Crystal & Space group & Functional & Remark & Result & experiment \\
\hline
AuBrF & Ibam & rev-vdW-DF2 & - & net spin moment 0.00 μB/atom & - \\
perovskite GdNiO$_3$ & Pnma, orthorhombic & r²SCAN & the magnetic order is undecided & net spin moment 1.60 μB/atom & saturation moment per atom = 1.5 μB (powder, in a saturating field, 2 K, magnetization to 14 T) \\
orthorhombic C$_5$H$_4$Se$_3$ & Cmc2$_1$, orthorhombic & r2SCAN+D4 & - & average volume per atom 15.0 A^3/atom & - \\
hexagonal GdCoIr$_4$ & P6$_3$/mmc, hexagonal & r²SCAN & - & calculated density 16.24 g/cm³; energy above the convex hull of competing phases 101 meV/atom; atomization energy per atom 6.52 eV per atom; D(E$_F$) 0.97 per eV per atom & - \\